First-principles data

Calculations on CsSrSb (space group P4/nmm, No. 129) with r2SCAN+rVV10 yield a formation energy per atom of -1.00 eV per atom. Calculations on CaMgAg₂ (space group Fm-3m, No. 225) with DFT (r2SCAN) yield a D_calc of 5.37 g/cm3, an E_compound − E_competing phases of 35 meV/atom, an E_coh per atom of 2.61 eV per atom and a N(E_F) of 0.46 per eV per atom. Calculations on ThZrIr₂Sb₂ (space group Pmn2₁, No. 31) with hybrid DFT (HSE06) yield a calculated energy band gap of 1.62 eV. Calculations on Bi₂ThO₅ (space group R-3m, No. 166) with r2SCAN+rVV10 yield a net spin moment of 0.00 μB per atom. With our DFT code (r2SCAN), we obtain for 4H-SiC co-doped with Al (10^17.5 cm⁻³) and Sn (10^17.2 cm⁻³) and grown at 1700 °C with an anion share of 1 a base-10 logarithm of the hole concentration per cm³ of 17.09, a base-10 logarithm of the equilibrium solubility in cm⁻³ of 20.18 and a supersaturation expressed as a chemical potential difference of 0.318 eV. Calculations on the CH₂-bridged silicon dimer with HO (left) and F (right) terminations at +1.5% strain with VASP (PBE, half hole) yield an oxygen 1s binding-energy shift ΔE_B of -0.89 eV and a right-atom Si 2p BE shift of 1.33 eV. Calculations on tetragonal Cr₂B with DFT (PBE) yield an atomic volume of 9.4 A^3/atom. Experimentally, it has a volume of 9.67 Å³/atom (diffraction). With r2SCAN+rVV10, we obtain for LiSr2Cu3Se4 (space group Pmn21) an E_compound − E_competing phases of 30 meV/atom. Calculations on WS₂ with 10^20.7 tantalum dopant atoms per cubic centimetre, synthesized at 900 °C with the anion share set to 0.6 with VASP (PBEsol with hybrid band edges) (remark: an upper limit) yield a compensating charge density (log10 of the value in cm⁻³) of 12. Calculations on trigonal SrGe₂(10-11) surface with DFT (PBE) yield a surface energy γ of 0.61 J/m2. Calculations on the (10-11) surface of ThCu2 (space group P6/mmm) with DFT (PBE) yield a work function of 3.47 eV. Calculations on Mg₄Rh₃PtGa (space group Amm2, No. 38) with DFT (r2SCAN) yield an atomic volume of 15.2 A^3/atom. Calculations on the (010) surface of ThGa (space group Pnma) with DFT (PBE) yield a work function of 3.51 eV. With DFT (r2SCAN), we obtain for BaMg₂ (space group P6₃/mmc, No. 194) a D_calc of 3.03 g/cm3, an E_compound − E_competing phases of -25 meV/atom, an E_coh per atom of 1.92 eV per atom and a N(E_F) of 0.82 per eV per atom. Calculations on RuSi₄P₄ (space group P1, No. 1) with r2SCAN+rVV10 yield a net spin moment of 0.00 μB per atom. Calculations on Li₂PbF₆(10-10) surface (space group P-31m, No. 162) with r2SCAN+rVV10 yield an ionization energy calculated with the slab's functional of 9.36 eV and an electron affinity calculated with the slab's functional of 5.44 eV. With r2SCAN+U, with Tm³⁺ and U = 5 eV, we obtain for Tm₂SiI₂ (space group R-3m, No. 166) (U: 5, valence: 3) a position of the highest occupied 4f level (r2SCAN+U) of -5.6 eV and a position of the lowest unoccupied 4f level (r2SCAN+U) of 0.8 eV. With BEEF-vdW, we obtain for Ni₅Al₃Si₇ (space group C2, No. 5) a formation energy per atom of -0.41 eV per atom. With DFT (r2SCAN), we obtain for CsVB₂O₆ (space group Pmn2₁, No. 31) a self-trapping energy of the electron polaron of 0.83 eV and an electron polaron level below the CBM of 1.68 eV. Calculations on ZrIr₂Zn(331) surface (space group Fm-3m, No. 225) with DFT (r2SCAN) yield a surface energy γ of 2.42 J/m2. Calculations on Li₂Ce₄N₄S₃(0001) surface (space group R3m, No. 160) with r2SCAN+rVV10 yield a surface energy γ of 0.35 J/m2. Calculations on Cd-doped Al₁₀Ga₂₆N₃₆ with VASP (PBE) yield an energy of the defect level above the VB edge of 0.5102 eV, a log₁₀ of the hole capture rate constant of -7.36 cm³/s, a temperature of the DLTS peak of 262 K and a photoluminescence (PL) transition energy of 3.25 eV. Calculations on GaSb, doped with 10^18.82 cm⁻³ Zn, grown at 400 °C with anion share 0.7 with HSE (33% exact exchange) defect energies in mass action (remark: an upper limit) yield a compensating charge density (log10 of the value in cm⁻³) of 12. Calculations on BaHf₂Pd₂ (space group I4/mmm, No. 139) (NSP calculation) with DFT (r2SCAN) yield a formation energy per atom of -0.49 eV per atom. With optB86b-vdW, we obtain for RaCu (space group R-3m) a barrier height for layer gliding of 1.07 meV Å⁻² and an energy barrier for interlayer sliding at the more resistant gap if two exist of 1.07 meV Å⁻². With VASP (LDA), we obtain for Hg knocked out of GaAs a displacement threshold energy of 8.80 eV, a minimum electron kinetic energy for displacement (E_min) of 530 keV, a Frenkel pair formation energy of 3.86 eV and an energy barrier to the displaced atom's return of 0.125 eV. With DFT (r2SCAN), we obtain for the (0001) surface of LiY2Rh3 (space group R-3m) (remark: perhaps lowered by a distortion) a surface energy γ of 1.49 J/m2. Calculations on Cs₂YbI₄(116) surface (space group I4/mmm, No. 139) with r2SCAN+rVV10 (remark: may be polar) yield a surface energy γ of 0.32 J/m2. Calculations on BaRu₂B₂ (space group Fddd, No. 70) with DFT (r2SCAN) yield an atomic volume of 16.0 A^3/atom. Calculations on ZnTe with 10% CdTe, doped with 10^17.9 cm⁻³ P, grown at 700 °C with anion share 0.1 with VASP (PBEsol with hybrid band edges) yield a base-10 logarithm of the hole concentration per cm³ of 17.77, a compensating charge density (log10 of the value in cm⁻³) of 15.93 and a supersaturation expressed as a chemical potential difference of -0.306 eV. Calculations on HfOS (space group P213) with DFT (r2SCAN) yield a formation energy per atom of -2.81 eV per atom. With r2SCAN+rVV10, we obtain for Sc₂O₂S (space group P-3m1, No. 164) a D_calc of 3.81 g/cm3 and an E_coh per atom of 6.83 eV per atom.